Calculated properties

A two-dimensional (2D) nanosheet of Sb2Te3 was studied in GGA-PBEsol, where its calculated min. direct gap equals 0.765 eV. Within GAM, TiCoCuZn [F-43m, no. 216] (remark: doubtful) is found to have a cell volume per atom of 13.4 Å^3/atom. H3Te2 [P1, no. 1] was studied in rev-vdW-DF2, where its calculated band gap equals 1.55 eV. Within PET-OMat-S (machine-learned potential), Rh2CoPb [I4/mmm, no. 139] is found to have a cell volume per atom of 15.6 Å^3/atom. Within SCAN, B2 VRu is found to have a cell volume per atom of 13.1 Å^3/atom. Measurements on VRu (Pm-3m) find a volume of 13.37 Å³/atom (diffraction). Within PBEsol+SOC, SnTaMoS6 [P3m1, no. 156] is found to have a calculated band gap of 0.00 eV. Cs2Eu2AsSb [P4mm, no. 99] was studied in SCAN+rVV10, where its maximum local spin moment equals 6.674 Bohr magnetons. Within HSE, KHgF3 [Pm-3m, no. 221] is found to have a cell volume per atom of 18.7 Å^3/atom. In the lab, KHgF3 (Cmmm) shows a volume of 17.15 Å³/atom (diffraction). Within r²SCAN, Y4As3 [R-3m, no. 166] (at 4 GPa) is found to have a cell volume per atom of 25.3 Å^3/atom. Within r²SCAN, Cu2CdSnTe4 [I-42m] (+2.4% biaxial strain in the (110) plane) is found to have a (110) out-of-plane strain of -1.767 %. Within GGA-PBEsol, Mo2S3 [P2_1/m, no. 11] is found to have an average DOS within approximately ±0.2 eV of the Fermi level of 0.433 states/eV per atom. LaYAl2 [P4/mmm, no. 123] was studied in HSE, where its average DOS within approximately ±0.2 eV of the Fermi level equals 0.277 states/eV per atom and its mean carrier speed at the Fermi energy equals 6.546 10⁵ m/s. Within HSE, Ag3PSe4 [P-43m, no. 215] (remark: doubtful) is found to have a calculated band gap of 0.24 eV. zavaritskite (BiOF) [P4/nmm] was studied in r²SCAN, where its cell volume per atom equals 15.2 Å^3/atom. Experiment gives BiOF (P4/nmm) a volume of 14.57 Å³/atom (diffraction). CuCo5 [Cmmm, no. 65] (+1.5% isotropic strain within the (100) plane) was studied in PBEsol+DMFT, where its calculated band gap equals 0.00 eV. Within GGA-PBEsol, BiAlH6 [Fm-3m, no. 225] (remark: doubtful: two programs disagree under PBEsol) is found to have a refractive index n (λ = 589 nm) of 2.862 and a k (193 nm) of 0.901. Within GGA-PBEsol, RaCr2Bi2 [I4/mmm, no. 139] (at 1.5 GPa) is found to have an average DOS within approximately ±0.2 eV of the Fermi level of 0.603 states/eV per atom and a maximum local spin moment of 3.414 Bohr magnetons. Within PET-OMat-S (machine-learned potential), Hf8V3CrIr4 [Pm-3m, no. 221] (remark: without LO-TO splitting) is found to have a top zone-centre optical mode of 221 cm-1. Pd2Cu5 [C2/c, no. 15] was studied in GGA-PBEsol, where its formation energy from the elements equals -0.07 eV per atom. Cu2ZnGeS4 [Aem2, no. 39] was studied in HSE, where its mass density equals 4.321 g/cc, its nearest-neighbor distance averaged over all atoms equals 2.261 Å, its a equals 7.570 Å, its unit-cell edge length b equals 7.572 Å and its cell length c equals 10.55 Å. Experimentally, Cu2ZnGeS4 (orthorhombic wurtz-stannite, Pmn21) has a density of 4.35 g/cm³ (calculated from X-ray cell). Within DD-r2SCANH, MgBe7S5Se3 [P3m1] is found to have a calculated band gap of 4.01 eV. Co4IrPtNi2Al8 [Fmm2, no. 42] was studied in r²SCAN, where its reflectivity at 589 nm equals 44.11 %, its refractive index n (λ = 589 nm) equals 2.279, its k (589 nm) equals 2.358, its refractive index n (λ = 193 nm) equals 2.347 and its k (193 nm) equals 2.042. Within HSE, Hg7Ag2 [P-31m, no. 162] is found to have a cell volume per atom of 22.7 Å^3/atom. RbScTe2 [R-3m, no. 166] was studied in AM05, where its hole conductivity effective mass (directional harmonic mean) equals 0.277 m_e, its Voigt–Reuss–Hill shear modulus equals 18.21 GPa, its E_VRH equals 45.48 GPa, its stiffness matrix element C11 equals 55.36 GPa and its stiffness matrix element C12 equals 15.67 GPa. UIn [P4/mmm, no. 123] was studied in HSE (remark: doubtful: it relaxed to a cell whose proportions differ from the given one's by over 8%), where its average DOS within approximately ±0.2 eV of the Fermi level equals 0.846 states/eV per atom, its spin polarisation of the electronic states near the Fermi level equals 31.30 % and its maximum local spin moment equals 2.671 Bohr magnetons. Pu [Fddd] (+3.6% biaxial strain in the (010) plane) was studied in revTPSS, where its average DOS within approximately ±0.2 eV of the Fermi level equals 2.184 states/eV per atom and its mean carrier speed at the Fermi energy equals 2.320 10⁵ m/s. Tl2GeBr3Cl2I [Cm] was studied in PET-OMat-S (machine-learned potential), where its lowest optical-branch frequency at the BZ center (negative for an imaginary mode) equals 19.06 cm-1. Within GGA-PBEsol, Ru3PtAl4 [R-3m, no. 166] (+0.75% isotropic strain within the (0001) plane) is found to have a cell volume per atom of 13.4 Å^3/atom. Within r²SCAN, VMn3Se6 [R-3] (+1.6% biaxial strain in the (0001) plane, other dimensions held) is found to have a nearest-neighbor distance averaged over all atoms of 2.574 Å, a shortest Se nearest-neighbour distance of 2.567 Å and a longest Se–neighbour distance in the first coordination sphere of 2.639 Å. KHCl2 [R-3m] (on the lattice of KHBr2) was studied in HSE, where its B0 equals 4 GPa. Within GGA-PBEsol, hexagonal close-packed Ni (-1.5% [0001] uniaxial strain) is found to have an a of 2.457 Å, a cell length c of 3.954 Å, a mass density of 9.429 g/cc, a nearest-neighbor distance averaged over all atoms of 2.433 Å, a shortest Ni nearest-neighbour distance of 2.433 Å and a longest Ni–neighbour distance in the first coordination sphere of 2.457 Å. As measured, unstrained Ni (Fm-3m) has a density of 8.902 g/cm³ (at STP). As measured, unstrained Ni (hexagonal, P63/mmc) has a = 2.5, c = 4.09 Å (condensed from nickel vapour). Within GGA-PBEsol, NbMo3 [P2_1/m, no. 11] is found to have a cell volume per atom of 16.2 Å^3/atom.